First-principles data

When PtCs2Br6 (Fm-3m) is measured, the optical gap is 1.88 eV (powder). At the hybrid DFT (HSE06) level, vacancy-ordered double perovskite PtCs2Br6 shows a calculated band gap of 2.26 eV.
At the r2SCAN+rVV10 level, rhombohedral Ho2Cs3Cl9 [R-3c, no. 167] shows an enthalpy of formation of -2.63 eV/atom.
At the HSE (33% exact exchange) defect energies with PBEsol corrections in mass action level, GaAs:Mg (N_Mg = 10^16.6 cm⁻³, T_growth = 700 °C, anion share = 0.5) (remark: an upper limit) shows a common logarithm of the compensating charge per cubic centimetre of 12.
According to DFT (r2SCAN), tetragonal Al3Ni5Si7 [I-4m2, no. 119] has a volumetric mass density of 4.74 g/cm3, a cohesive energy per atom of 4.94 eV/atom and a N(EF) of 0.20 per eV per atom.
According to DFT (r2SCAN), tetragonal Os2EuP2 [I4/mmm, no. 139] has a volumetric mass density of 11.18 g/cm3, a cohesive energy per atom of 5.83 eV/atom and a N(EF) of 0.47 per eV per atom.
At the PBE spin-spin tensor level, NV⁻ in diamond with side Si and back Si at (−0.7, +2, +0.5)% strain shows a zero-field splitting D of 2819 MHz and a transverse ZFS E of 562 MHz.
According to DFT (r2SCAN), tetragonal Fe2ErB2 [I4/mmm, no. 139] (NM calculation) (remark: 4f levels left out) has a calculated band gap of 0.00 eV.
According to r2SCAN+rVV10, orthorhombic antiperovskite Ba3GeO has a volumetric mass density of 5.45 g/cm3, a decomposition energy ΔEd (compound minus competing phases) of -34 meV atom⁻¹ and a cohesive energy per atom of 4.28 eV/atom.
According to hybrid DFT (HSE06), monoclinic GaTl3S3 [P2_1/c, no. 14] has a calculated band gap of 2.18 eV.
At the DFT (r2SCAN) level, SiO2: α-quartz with 2 C, 1 O and 2 H added, structure edc1cc shows a total energy change from the initial state of -0.50 eV.
At the DD-r2SCANH with spin-orbit coupling level, orthorhombic HgYCsSe3 [Cmcm, no. 63] shows a DD-r2SCANH minimum direct gap minus fundamental gap of 0.00 eV.
According to PBEsol interface line-up with HSE06 oxide band edges, TiC electrode on a HfO2/SiO2 gate dielectric (2.5 nm/0.7 nm) with 3 oxygen-plane and 4 contact-plane vacancies and the second plane containing 3 nitrogen and 1 oxygen has an effective work function (EWF) of 4.01 eV.
In the lab, Ag2Pd3S (phase not stated) shows a band gap of 0 eV (a metal, no gap). At the DFT (r2SCAN) level, cubic Ag2Pd3S [P4_132, no. 213] shows a calculated band gap of 0.00 eV.
At the DFT (r2SCAN) level, rhombohedral Ga2In2Pt6B [R-3m, no. 166] shows an enthalpy of formation of -0.54 eV/atom.
According to r2SCAN+rVV10, monoclinic ZrThLu2Sb2 [C2/m, no. 12] has a largest atomic magnetic moment of 0.68 μB, a saturation magnetization of 0.00 T, a spin polarization ratio at the Fermi energy (absolute value) of 0.0 % and an energy advantage of parallel spin alignment over the best alternative arrangement of -36.2 meV per magnetic atom.
At the r2SCAN solubility by mass action in a pair-diffusion simulation level, Si:P (20 nm, 7.5×10²⁰ cm⁻³) on Si:B (1×10¹⁸ cm⁻³) annealed for 0.0054 s at 1250 °C with 0.4× interstitials shows a surface concentration of electrically active dopant of 30.7 10¹⁹ cm⁻³.
At the VASP (PBEsol with hybrid band edges) level, WSe2 with a MoSe2 content of 10% and niobium doping of 10^20.6 cm⁻³, for a growth temperature of 800 °C and an anion share of 0.6 shows a log₁₀ of the valence-band hole concentration in cm⁻³ of 20.60, a common logarithm of the solubility per cubic centimeter of 20.57 and a supersaturation Δμ of 0.0163 eV.
According to DFT (r2SCAN), hexagonal TlPdSm [P-62m, no. 189] has a volumetric mass density of 11.13 g/cm3, a decomposition energy ΔEd (compound minus competing phases) of -36 meV atom⁻¹ and a N(EF) of 0.72 per eV per atom.
According to DFT (r2SCAN), cubic Ni2Ta4C [Fd-3m, no. 227] has an atomic volume of 14.0 Å3/atom.
According to DFT (r2SCAN), rhombohedral NiGe2Te2Se2 [R-3m, no. 166] has an atomic volume of 24.0 Å3/atom.
At the DFT (r2SCAN) level, cubic InNi4La(110) surface [F-43m, no. 216] (NM calculation) shows a vacuum work function of 3.81 eV.
According to our DFT code (PBE), AlSb on Ge5Sn3 (ε = +0.3%) with anion-first stacking (remark: positive if it keeps its carrier in the second material) has a valence band offset (VBO) of 0.308 eV and a conduction-band discontinuity ΔEC of 1.63 eV.
In the lab, ZnSiAs2 (I-42d) shows a smallest direct gap of 2.12 eV (300 K, reflectance spectra). At the hybrid DFT (HSE06) level, chalcopyrite ZnSiAs2 shows a calculated direct band gap of 1.77 eV.
Measurements on GaO(OH) (orthorhombic, Pnma) find a density of 5.23 g/cm³ (298 K). At the DFT (r2SCAN) level, β-GaO(OH) [Pmn21] shows a volumetric mass density of 5.41 g/cm3, a decomposition energy ΔEd (compound minus competing phases) of 14 meV atom⁻¹ and a cohesive energy per atom of 4.42 eV/atom.
At the DFT (r2SCAN) level, hexagonal Pd5Sr(30-31) surface [P6/mmm, no. 191] shows a vacuum work function of 4.05 eV.
At the DFT code (PBE) level, Pt3Ge on Ru(0001) at 200 °C and −1% strain shows a lowest energy of exchange with the subsurface layer of 0.95 eV, a metal–CO stretching wavenumber at the top site of 458 1/cm, a C–O stretching mode of atop-bound CO of 2067 1/cm, a T_des of 311 K and an adsorbed CO coverage of 0.095 ML.
At the DFT (r2SCAN) level, tetragonal Au2MgS2 [P4_12_12, no. 92] shows a volumetric mass density of 6.94 g/cm3, a decomposition energy ΔEd (compound minus competing phases) of 22 meV atom⁻¹ and a cohesive energy per atom of 3.61 eV/atom.
At the HSE06+D3 level, monoclinic Zn2P2SeS5 [P2_1/m, no. 11] shows a decomposition energy ΔEd (compound minus competing phases) of 5 meV atom⁻¹.
According to DFT (r2SCAN), rhombohedral Rh3Ac2Li(12-32) surface [R-3m, no. 166] has a γ_surf of 0.96 J/m2.
At the VASP (PBEsol) level, a crystal of ZnTe with nitrogen doping of 10^17.5 per cm³, thermally annealed at 450 °C following 500 °C growth at anion share 0 under hydrogen at 10^−1 bar shows a log₁₀ of the valence-band hole concentration in cm⁻³ of 17.42 and a supersaturation Δμ of 0.00102 eV.
At the DFT code (PBEsol) level, Si: the Si(001) surface with 1 N, 1 O and 1 Si added, structure 9f1f5d shows a total energy change from the initial state of -1.26 eV.
According to DFT (PBE), hexagonal PtNa2(11-21) surface [P6/mmm, no. 191] has a γ_surf of 0.21 J/m2.